{"formula": "orthorhombic Au6InSb", "sg": "Pmm2", "xc": "PBEsol", "remark": "doubtful: the cell and its end members may not have kept one structure", "ΔE_mix vs. Pmmn Au3In and Pmmn Au3Sb [meV atom⁻¹]": -1.712}
{"formula": "monoclinic Y4CNS2", "sg": "P2/m", "xc": "HSE06", "DOS within ~0.4 eV of EF [states/eV per atom]": 0.203}
{"formula": "monoclinic ordered InP0.25As0.75", "sg": "Pm", "case": "neutral antisite P on the As sublattice (P_{As}) (site 3 of 3), 32-atom host supercell", "xc": "r2SCAN", "average displacement of first-nearest-neighbor atoms away from the defect site [Å]": -0.061, "displacement d_max of the most displaced host atom [Å]": 0.065}
{"formula": "trigonal PoSbBr", "sg": "P3m1", "case": "nanosheet, 2-layer", "xc": "HSE06+D3(BJ)", "remark": "doubtful", "calculated bandgap [eV]": 0.44}
{"formula": "tetragonal Mg5Zr4", "sg": "I4/mmm", "case": "(101) surface plane, 7.6 Å slab", "xc": "WC", "E_vac − EF [eV]": 3.01}
{"formula": "Co3Ni2Ag3", "sg": "Cmmm", "xc": "PBEsol", "Debye temperature ΘD from the average sound velocity [K]": 365.3}
{"formula": "orthorhombic MgHgZnS3", "sg": "Imm2", "xc": "SCAN", "calculated bandgap [eV]": 1.56}
{"formula": "monoclinic HfSn2S2Se4", "sg": "C2/m", "xc": "HSE06+D3", "mean layer spacing [Å]": 6.326}
{"formula": "tetragonal CrOF3 (chromium oxide trifluoride)", "sg": "P41", "case": "neutral F vacancy (V_{F}) (site 2 of 3), 40 atoms per supercell, pure elements as reference", "xc": "LDA", "remark": "doubtful: it includes the strain energy of another functional's geometry", "energy of formation [eV]": 3.67}
{"formula": "tetragonal Ba4SbSe2Br", "sg": "I4/mmm", "case": "neutral Sb self-interstitial (Sb_{i}), 32 atoms per supercell, pure elements as reference", "xc": "PET-OMat-S+D3(BJ) (machine-learned potential)", "energy of formation [eV]": 2.39}
{"formula": "trigonal In3GaPAs3", "sg": "P3m1", "case": "(11-20) surface plane, 8.4 Å slab", "xc": "r2SCAN", "ionization potential [eV]": 5.42}
{"formula": "trigonal ZrTi2Te6", "sg": "P-31m", "case": "nanosheet, 2-layer", "xc": "HSE06", "remark": "doubtful", "E_vac − EF [eV]": 4.82}
{"formula": "orthorhombic TaVPt6", "sg": "Pmm2", "xc": "OFR2", "calculated bandgap [eV]": 0.00}
{"formula": "tetragonal ScRh2NiB", "sg": "P4/mmm", "xc": "LDA", "DOS within ~0.4 eV of EF [states/eV per atom]": 0.168}
{"formula": "rhombohedral GeSi8C", "sg": "R3m", "case": "(11-20) surface plane, 7.4 Å slab", "xc": "optB88-vdW", "remark": "doubtful: it includes the strain energy of another functional's geometry", "surface energy γ [J m-2]": 1.24}
{"formula": "tetragonal Pd5SnSi", "sg": "P4/mmm", "xc": "r2SCAN", "DOS within ~0.4 eV of EF [states/eV per atom]": 0.197}
{"formula": "orthorhombic MgZn4Se4Te", "sg": "Imm2", "case": "(010) surface plane, 8.2 Å slab", "xc": "r2SCAN", "calculated bandgap [eV]": 2.18}
{"formula": "monoclinic HgZn2Te3", "sg": "Pm", "case": "Al replacing Zn (Al_{Zn}) (site 4 of 4), on 1 of 8 sublattice sites", "xc": "MS-B86bl", "remark": "doubtful: it includes the strain energy of another functional's geometry", "substitution energy E_sub [eV]": 0.74}
{"formula": "β-lutetium pyrosilicate", "xc": "PBEsol", "volume per atom [Å3/atom]": 12.6, "experiment": "volume = 12.51 Å³/atom (293 K, diffraction)"}
{"formula": "tetragonal Ca3Pt4Ga4", "sg": "I-42m", "case": "neutral Ca vacancy (V_{Ca}) (site 1 of 2), 33-atom host supercell", "xc": "PBEsol", "DOS within ~0.4 eV of EF [states/eV per atom]": 0.396}
{"formula": "BaHAt", "sg": "P4/nmm", "case": "(100) surface, 14.2 Å film", "xc": "PBEsol", "EA [eV]": 1.67}
{"formula": "CoTeMoO6", "case": "sheet", "xc": "HSE06", "ionization potential [eV]": 7.94}
{"formula": "InHS", "sg": "P-1", "case": "Sb substituting for S, 1 in 8", "xc": "DD-PBE0", "calculated largest eigenvalue gap in the neighborhood of the Fermi level [eV]": 1.196, "calculated occupied-unoccupied gap [eV]": 0.787, "total spin moment per cell [Bohr magnetons]": 1, "largest atomic spin magnetic moment [Bohr magnetons]": 0.255}
{"formula": "cubic Eu2RuH6", "sg": "Fm-3m", "case": "(110) surface plane, 5.2 Å slab", "xc": "r2SCAN", "E_vac − EF [eV]": 2.44}
{"formula": "tetragonal Zr2Ag2Si3Ge", "sg": "P-4m2", "xc": "PET-OMAD-S (machine-learned potential)", "ΔE_mix vs. P4/nmm ZrAgGe2 and P4/nmm ZrAgSi2 [meV atom⁻¹]": 7.581}
{"formula": "triclinic Ag2Al2STe3", "sg": "P1", "xc": "EV93", "conduction-band effective mass [mₑ]": 0.19}
{"formula": "fct CoPt", "case": "Mn replacing Pt (Mn_{Pt}), 25% Mn-doped", "xc": "LDA", "DOS within ~0.4 eV of EF [states/eV per atom]": 1.561, "spin polarization ratio near the Fermi energy [%]": 1.87, "total spin moment per cell [Bohr magnetons]": 7.781, "largest atomic spin magnetic moment [Bohr magnetons]": 2.513}
{"formula": "tetragonal VO2 (vanadium dioxide)", "sg": "I4/m", "case": "(100) surface plane, 5.0 Å slab", "xc": "PBEsol", "E_vac − EF [eV]": 5.31, "experiment": "VO2 (P21/c): work function = 4.81 eV"}
{"formula": "Sr2GaSbP", "sg": "P21/m", "case": "(010) surface, 6.6 Å film", "xc": "PBEsol", "DOS within ~0.2 eV of EF [states/eV per atom]": 0.364}
{"formula": "tetragonal Zr4CoPd", "sg": "P4/mcc", "case": "(101) surface plane, 6.2 Å slab", "xc": "r2SCAN", "average nearest-neighbour interatomic distance [Å]": 2.583, "slab thickness between the outermost nuclei [Å]": 4.670, "separation of the closest pair of atoms [Å]": 2.451}
{"formula": "tetragonal Sc4FeCo3", "sg": "I4/mmm", "case": "Rh replacing Co (Rh_{Co}) (site 1 of 2), on 1 of 12 sublattice sites", "xc": "OFR2", "DOS within ~0.4 eV of EF [states/eV per atom]": 0.706}
{"formula": "Mg2Nb2O7", "sg": "C2/m", "case": "(110) surface, 15.5 Å film", "xc": "LDA", "ionization potential [eV]": 7.48}